Calculations on rhombohedral InSe with PBE+D3(BJ) (remark: without LO-TO splitting) yield a highest zone-center phonon of 223 cm⁻¹. Experiment gives it a highest zone-centre phonon of 227 cm⁻¹ (gamma (layered), Raman).

Calculations on MgCoO₂ (#166) with DFT (PBEsol) (remark: without LO-TO splitting) yield a highest zone-center phonon of 546 cm⁻¹.